First-principles data

Within PBEsol, rhombohedral Ti2VMo2 (No. 166) (at 2 GPa) is found to have a volume of 14.8 Å³ per atom.

Ta2TiMo9 (Immm) was studied in PBEsol, where its volume equals 15.6 Å³ per atom.

Within PBEsol, tetragonal MnPt7Si2 (No. 139) is found to have a volume of 15.0 Å³ per atom.

Within PET-OMat-S+D3(BJ) (machine-learned potential), triclinic C12H10Cl2HgN2O4 (No. 2) (at 2 GPa) is found to have a volume of 10.1 Å³ per atom. Experimentally, C12H10Cl2HgN2O4 (P-1) at ambient pressure has a volume of 11.63 Å³/atom (298 K, diffraction).

VMnFeZn (F-43m) was studied in MS-PBEl (remark: doubtful), where its volume equals 12.2 Å³ per atom.

Within r²SCAN, tetragonal YPd5Al2 (No. 139) is found to have a volume of 15.7 Å³ per atom.

Within PET-OMAD-S (machine-learned potential), La2Ni4Sb2CN (C2/m) (+1.5% uniaxial strain along [010]) is found to have a volume of 16.3 Å³ per atom.

Within PBEsol, Pb2Zn2S3Se (R3m) is found to have a volume of 21.2 Å³ per atom.

tetragonal ZrPt8 (No. 139) was studied in PET-OMat-S (machine-learned potential), where its volume equals 16.0 Å³ per atom.

Within r²SCAN, cubic CdHg3S4 (No. 215) (ε_biax = -1.5% in the (110) plane) is found to have a volume of 25.6 Å³ per atom.

monoclinic Mg2CdZnTe4 (No. 8) ([001] axis strained uniaxially by -0.5%) was studied in MACE-MPA-0 (machine-learned potential), where its volume equals 34.0 Å³ per atom.

Within vdW-DF-cx, γ-Ni is found to have a volume of 10.5 Å³ per atom. Experiment gives it a volume of 10.94 Å³/atom (293 K, diffraction).